Simulation summary

Task: estimate the r²SCAN result for CdZn<sub>5</sub>S<sub>6</sub> (Pmm2) (remark: without LO-TO splitting).
Answer: highest phonon wavenumber at q = 0 (without LO–TO splitting) 335 cm⁻¹

Task: estimate the r2SCAN+D3(BJ)-ATM result for ZnBi2ZrO6 (R3) (remark: without LO-TO splitting).
Answer: highest phonon wavenumber at q = 0 (without LO–TO splitting) 679 cm⁻¹

Q: What does DFT-LDA give for Si4GeSn3 (P2) (remark: without LO-TO splitting)?
A: The highest phonon wavenumber at q = 0 (without LO–TO splitting) is 429 cm⁻¹.

Task: estimate the r²SCAN result for In<sub>2</sub>B<sub>4</sub>As<sub>3</sub>Bi<sub>3</sub> (P3m1) (cell parameters taken from In<sub>2</sub>B<sub>4</sub>As<sub>3</sub>Sb<sub>3</sub>) (remark: without LO-TO splitting).
Answer: highest phonon wavenumber at q = 0 (without LO–TO splitting) 666 cm⁻¹

Task: estimate the r²SCAN result for LiSb<sub>3</sub>O<sub>4</sub>Cl<sub>2</sub> (Amm2) (under biaxial strain of +3% in the (100) plane, other dimensions fixed) (remark: without LO-TO splitting).
Answer: highest phonon wavenumber at q = 0 (without LO–TO splitting) 567 cm⁻¹

As measured, SiO2 (rutile (stishovite), P42/mnm) has a highest zone-centre phonon of 967 cm⁻¹ (Raman scattering).
Task: estimate the r²SCAN result for beta-cristobalite silica (I-42d) (remark: without LO-TO splitting).
Answer: highest phonon wavenumber at q = 0 (without LO–TO splitting) 1138 cm⁻¹

Task: estimate the r²SCAN result for Sr<sub>2</sub>Al<sub>2</sub>Si<sub>2</sub>PN<sub>5</sub> (P1) (remark: without LO-TO splitting).
Answer: highest phonon wavenumber at q = 0 (without LO–TO splitting) 967 cm⁻¹

Q: What does vdW-DF-cx give for C2ClNO (P-1) (at 6 GPa) (remark: without LO-TO splitting)?
A: The highest phonon wavenumber at q = 0 (without LO–TO splitting) is 2226 cm⁻¹.

Measurements on InSe (P-6m2) at ambient pressure find a highest zone-centre phonon of 226 cm⁻¹ (Raman scattering).
Task: estimate the rev-vdW-DF2 result for ε-indium monoselenide (external pressure of 6 GPa) (remark: without LO-TO splitting).
Answer: highest phonon wavenumber at q = 0 (without LO–TO splitting) 245 cm⁻¹

Q: What does GGA-PBEsol give for K<sub>2</sub>CdSnS<sub>4</sub> (C2) (+0.8% axial strain in the [010] direction) (remark: without LO-TO splitting)?
A: The highest phonon wavenumber at q = 0 (without LO–TO splitting) is 345 cm⁻¹.

Task: estimate the PET-OMat-S (machine-learned potential) result for Sr<sub>3</sub>Al<sub>2</sub>As<sub>3</sub>P (C2) (-1.2% axial strain in the [100] direction) (remark: without LO-TO splitting).
Answer: highest phonon wavenumber at q = 0 (without LO–TO splitting) 376 cm⁻¹

Q: What does HSE12 give for Sc<sub>3</sub>As<sub>2</sub>S (P-3m1) (remark: without LO-TO splitting)?
A: The highest phonon wavenumber at q = 0 (without LO–TO splitting) is 300 cm⁻¹.

Task: estimate the PET-MAD-S 1.6 (machine-learned potential) result for In<sub>2</sub>Al<sub>2</sub>N<sub>3</sub>As (Pm) (under biaxial strain of -3% in the (001) plane, other dimensions fixed) (remark: without LO-TO splitting).
Answer: highest phonon wavenumber at q = 0 (without LO–TO splitting) 708 cm⁻¹

Task: estimate the SevenNet-l3i5 (machine-learned potential) result for Ca<sub>2</sub>CuS<sub>3</sub> (Immm) (remark: without LO-TO splitting).
Answer: highest phonon wavenumber at q = 0 (without LO–TO splitting) 291 cm⁻¹

Q: What does SevenNet-0 (machine-learned potential) give for TiNbMoAl (P4mm) (shear strain of +1.8% between the [001] and [110] directions) (remark: without LO-TO splitting)?
A: The highest phonon wavenumber at q = 0 (without LO–TO splitting) is 258 cm⁻¹.

Q: What does PET-OMAD-S (machine-learned potential) give for Cs<sub>4</sub>TlI<sub>4</sub>Cl (I4) (+1.6% axial strain in the [100] direction) (remark: without LO-TO splitting)?
A: The highest phonon wavenumber at q = 0 (without LO–TO splitting) is 113 cm⁻¹.

Q: What does MACE-MPA-0 (machine-learned potential) give for CaIr<sub>2</sub>Ge<sub>2</sub> (I4/mmm) (remark: without LO-TO splitting)?
A: The highest phonon wavenumber at q = 0 (without LO–TO splitting) is 236 cm⁻¹.

Q: What does HSE06+D3(BJ) give for C<sub>2</sub>F<sub>6</sub>S (P2<sub>1</sub>/m) (remark: without LO-TO splitting)?
A: The highest phonon wavenumber at q = 0 (without LO–TO splitting) is 1878 cm⁻¹.

Q: What does HSE give for Cd<sub>2</sub>PtAg (P4/mmm) (remark: without LO-TO splitting)?
A: The highest phonon wavenumber at q = 0 (without LO–TO splitting) is 154 cm⁻¹.

Q: What does SevenNet-0 (machine-learned potential) give for BeZn<sub>3</sub>S<sub>4</sub> (Amm2) (remark: without LO-TO splitting)?
A: The highest phonon wavenumber at q = 0 (without LO–TO splitting) is 492 cm⁻¹.

Task: estimate the r²SCAN result for ReFe2Ni (P4/mmm) (at 2.5 GPa) (remark: without LO-TO splitting).
Answer: highest phonon wavenumber at q = 0 (without LO–TO splitting) 280 cm⁻¹

Task: estimate the PET-MAD-S 1.6 (machine-learned potential) result for ordered In<sub>0.5</sub>Al<sub>0.5</sub>Bi (R3m) (cell parameters taken from InAlSb<sub>2</sub>) (remark: without LO-TO splitting).
Answer: highest phonon wavenumber at q = 0 (without LO–TO splitting) 326 cm⁻¹

Q: What does GGA-PBEsol give for MgCdZnO<sub>3</sub> (P2<sub>1</sub>/m) (remark: without LO-TO splitting)?
A: The highest phonon wavenumber at q = 0 (without LO–TO splitting) is 527 cm⁻¹.

Q: What does r²SCAN give for K<sub>2</sub>CaSnS<sub>4</sub> (P2/m) (remark: without LO-TO splitting)?
A: The highest phonon wavenumber at q = 0 (without LO–TO splitting) is 287 cm⁻¹.

Q: What does r²SCAN give for Rb<sub>2</sub>MnF<sub>5</sub>Br (I4mm) (remark: without LO-TO splitting)?
A: The highest phonon wavenumber at q = 0 (without LO–TO splitting) is 615 cm⁻¹.

Q: What does PET-OMat-S (machine-learned potential) give for CaLiAl (P-62m) (remark: doubtful: it relaxed to a cell whose proportions differ from the given one's by over 8%; without LO-TO splitting)?
A: The highest phonon wavenumber at q = 0 (without LO–TO splitting) is 279 cm⁻¹.

Task: estimate the PET-OMat-S (machine-learned potential) result for iron tetranitride (FeN<sub>4</sub>) (P-1) (-2% biaxial strain parallel to (001)) (remark: without LO-TO splitting).
Answer: highest phonon wavenumber at q = 0 (without LO–TO splitting) 1179 cm⁻¹

Task: estimate the GGA-PBEsol result for NbTa2W3 (P2/m) (remark: without LO-TO splitting).
Answer: highest phonon wavenumber at q = 0 (without LO–TO splitting) 232 cm⁻¹

Task: estimate the r²SCAN result for YGaH<sub>6</sub> (R-3m) (-1% biaxial strain parallel to (0001)) (remark: without LO-TO splitting).
Answer: highest phonon wavenumber at q = 0 (without LO–TO splitting) 1644 cm⁻¹

Q: What does PBEsol+D3(BJ) give for lead tetrachloride (PbCl<sub>4</sub>) (C2/c) (external pressure of 4.5 GPa) (remark: without LO-TO splitting)?
A: The highest phonon wavenumber at q = 0 (without LO–TO splitting) is 339 cm⁻¹.

Q: What does optB88-vdW give for CoAl<sub>2</sub> (Fm-3m) (remark: without LO-TO splitting)?
A: The highest phonon wavenumber at q = 0 (without LO–TO splitting) is 317 cm⁻¹.

Q: What does GGA-PBEsol give for ordered CaS<sub>0.75</sub>Se<sub>0.25</sub> (P4/mmm) (external pressure of 0.5 GPa) (remark: without LO-TO splitting)?
A: The highest phonon wavenumber at q = 0 (without LO–TO splitting) is 281 cm⁻¹.